SevenNet-l3i5 (machine-learned potential) gives Ti₄CP₂ (P-62m, #189) a shear modulus (Hill average) of 77.83 GPa, a Young's modulus (Hill average) of 199.7 GPa, an elastic constant C11 of 230.9 GPa, an elastic constant C12 of 105.0 GPa, an elastic constant C13 of 115.2 GPa and an elastic constant C33 of 250.4 GPa.
GFN1-xTB (tight binding) gives 2H-Ge (+3.6% (0001) biaxial strain) a lowest optical phonon at the zone centre (negative if imaginary) of 52.39 cm⁻¹.
GGA-PBEsol gives spinel CdGa₂O₄ (Fd-3m, #227) a volume of 11.5 Å³/atom.
MACE-MPA-0 (machine-learned potential) gives Ga₂NAs (P3m1, #156) (in the unit cell of Ga₂NP) a shear modulus (Hill average) of 31.55 GPa, a Young's modulus (Hill average) of 85.66 GPa, an elastic constant C11 of 130.6 GPa, an elastic constant C12 of 72.44 GPa, an elastic constant C13 of 81.68 GPa and an elastic constant C33 of 184.8 GPa.
SevenNet-0 (machine-learned potential) predicts that W₂AlN₃ (Immm, #71) has a volume of 9.6 Å³/atom.
PET-OMAD-S (machine-learned potential) predicts that Ta₂W₂Ge₃Si₅ (Pm, #6) has a volume of 14.4 Å³/atom.
GGA-PBEsol gives Y₂PF₃ (Cmmm, #65) (pressurized to 4 GPa) a hole mass (harmonic mean over directions) of 1.838 m_e.
r²SCAN predicts that MnAl₂O₄F (P3₂, #145) has a net magnetic moment of 0.50 μB/atom.
GGA-PBE gives Ga (Fm-3m) a density of states within about 0.2 eV of the Fermi level of 0.387 states/eV per atom and a mean Fermi velocity of 15.89 10⁵ m/s.
GGA-PBEsol gives a free-standing 2D crystal of WMoS₄ (εyy = +3%, other strain components zero, y in-plane and ⊥ shortest lattice vector) (remark: without LO-TO splitting) a highest zone-center phonon frequency of 453 cm-1.
r²SCAN predicts that Cs2NaYCl6 (Fm-3m) (at 1 GPa) has a lattice constant a of 10.58 Å, a density of 3.308 g/cm³, a mean distance to the nearest neighbour of 2.844 Å, a shortest distance from Y to its first shell of neighbours of 2.611 Å, a longest distance from Y to its first shell of neighbours of 2.611 Å and a change in volume of -3.908 %. Experimentally, Cs2NaYCl6 (Fm-3m) at ambient pressure has a = 10.732 Å (X-ray powder diffraction).
GGA-PBE gives GaAlNBi (Pmm2, #25) a mean Fermi velocity of 7.032 10⁵ m/s.
revPBE gives TaWO₄ (Cmmm, #65) a density of states within about 0.2 eV of the Fermi level of 0.513 states/eV per atom.
GGA-PBEsol gives hcp Ta (P63/mmc) a density of 16.57 g/cm³, a mean distance to the nearest neighbour of 2.872 Å, a lattice constant a of 2.872 Å, a lattice constant c of 5.079 Å and a shortest distance from Ta to another atom of 2.872 Å. As measured, Ta (cubic, Im-3m) has a density of 16.6 g/cm³.
LDA predicts that Li₅AuCl₆ (C2/m, #12) (in the unit cell of Li₅AgCl₆) has a mean distance to the nearest neighbour of 2.387 Å and a mean distance from the Au site to its 6 nearest neighbours of 2.719 Å.
GGA-PBEsol predicts that Co2SiO4 (Fd-3m) has a density of states within about 0.4 eV of the Fermi level of 0.547 states/eV per atom, a spin polarisation near the Fermi level of -99.23 % and a largest spin moment on one atom of 2.531 μB. As measured, Co2SiO4 (olivine, Pnma) has an ordered moment of 3.37 μB (single crystal, for Co, 2.5 K, Co2 site (x,1/4,z), total moment, single-crystal neutron diffraction).